Cs2ZnGe3Se8 [P212121]; revTPSS; formation energy: -0.69 eV per atom
LaSbS2Br2 [P21/c, No. 14]; vdW-DF3-opt2; lattice constant a: 8.769 Å; lattice constant b: 9.181 Å; lattice constant c: 17.044 Å; cell angle β: 104.52 degrees
CoPt3 [Pm-3m]; r2SCANh; volume: 14.5 Å³ per atom; vs observed: volume 14.06 Å³/atom (diffraction)
cubic Rb2TeBr6; HSEsol; calculated band gap: 2.47 eV; vs observed: optical gap 2.07 eV (powder, UV-visible absorption edge)
geikielite (MgTiO3) [R-3, No. 148]; optB86b-vdW; formation energy: -3.16 eV per atom; vs observed: formation enthalpy -1573.6 kJ/mol
matlockite-type PbBrF; optB86b-vdW; elastic constant C33: 46.7 GPa; elastic constant C44: 20.8 GPa; elastic constant C66: 30.6 GPa
ZnB12O14(OH)10 [P21/c]; HSE06 hybrid DFT; calculated band gap: 7.88 eV
diamond (C); HSEsol; isotropic shear modulus: 569 GPa; isotropic Young's modulus: 1223 GPa; isotropic Poisson's ratio: 0.0755; elastic constant C11: 1150 GPa; elastic constant C12: 146 GPa; elastic constant C13: 146 GPa; vs observed: shear modulus 535 GPa (diamond, Voigt-Reuss-Hill average), Young's modulus 1141 GPa (diamond, natural diamond), Poisson's ratio 0.07 (diamond, indenter), C11 1079 GPa (cubic, single crystal), C12 124 GPa (diamond, single crystal, 298 K)
hexagonal perovskite Ba3MgSb2O9; r2SCAN+D4; formation energy: -2.58 eV per atom
perovskite KNiF3 [Pm-3m]; r2SCANh; formation energy: -2.81 eV per atom
orthorhombic EuF3; PET-OMat (a learned potential that was trained on PBE), at its own relaxed structure and not DFT's; formation energy: -3.54 eV per atom; vs observed: formation enthalpy -1619.2 kJ/mol, or -4.1955 eV/atom (orthorhombic, 298 K)
alpha-Mg2SiO4; HSE06 hybrid DFT; calculated least direct gap: 6.70 eV; vs observed: optical gap 7.5 eV (forsterite, single crystal, onset of absorption, possibly excitonic, band gap may be higher, optical transmission)
Re2P [Pnma, No. 62]; MS2; bulk modulus: 327 GPa; vs observed: bulk modulus 304 GPa (powder)
CeCoIn5 [P4/mmm, No. 123]; rev-vdW-DF2; spin moment of Ce: 0.76 μB; spin moment of Co: 0.01 μB
BaTiSi3O9 [P-6c2]; DFT (PBE); isotropic shear modulus: 56.2 GPa; isotropic Young's modulus: 144 GPa; isotropic Poisson's ratio: 0.278; elastic constant C11: 176 GPa; elastic constant C12: 61.1 GPa; elastic constant C13: 74.0 GPa
cubic CoSe2 [Pa-3]; revPBE; formation energy: -0.18 eV per atom; vs observed: formation enthalpy -92.5 kJ/mol (298.15 K, from cell measurements at 343 to 431 K, electrochemical cell)